Formula, Space group, Theory, Remark, Result, observed
Sr₂BeO₃, "Cmce, orthorhombic", DFT (r2SCAN), -, "m*_DOS,e 0.72 m0; lightest principal electron mass 0.45 m0; heaviest principal electron mass 1.42 m0; splitting between the lowest and next conduction bands at the conduction band minimum 0.31 eV; m*_DOS,h 2.71 m0; smallest principal effective mass of holes 1.04 m0", -
PbCd2I3Cl3, R3, r²SCAN+rVV10, -, V/N 34.8 Å^3/atom, -
Tl₂HgGeSe₄, "I4̄2m, tetragonal", r²SCAN+rVV10, -, "lowest optic-mode frequency ω_opt,min 27 cm⁻¹; highest zone-centre vibrational frequency including the LO shift 281 cm⁻¹", -
Cu₂NiGaO₆, "R3, rhombohedral", r²SCAN+U, -, ΔE_f -1.06 eV atom⁻¹, -
CsLuSn₂O₆, "Cmcm, orthorhombic", hybrid DFT (HSE06), -, theoretical band-gap energy 4.36 eV, -
Sn2SeS, Pmn21, vdW-DF3-opt2, -, ΔE_f -0.50 eV atom⁻¹, -
SrCaCdBiAs, Cmc21, hybrid DFT (HSE06), -, theoretical band-gap energy 0.59 eV, -
LaAu₂, "I4/mmm, tetragonal", DFT (r2SCAN), -, ΔE_f -0.84 eV atom⁻¹, -
KClO3 phase II, R3m, DFT (r2SCAN), -, ΔE_f -0.80 eV atom⁻¹, "KClO3 (P21/m): formation enthalpy = -397.7 kJ/mol, or -0.8244 eV/atom (298.15 K, National Bureau of Standards evaluation of thermochemical measurements)"
Zn₂InN₂F, "I4̄m2, tetragonal", hybrid DFT (HSE06), -, theoretical direct band gap 1.63 eV, -
ErSCl, "Pmmn, orthorhombic", hybrid DFT (HSE06), 4f levels left out, theoretical direct band gap 3.86 eV, -
PtB, "P6₃/mmc, hexagonal", "r²SCAN, from the optical spectrum", -, Drude plasma energy ħω_p 7.25 eV, -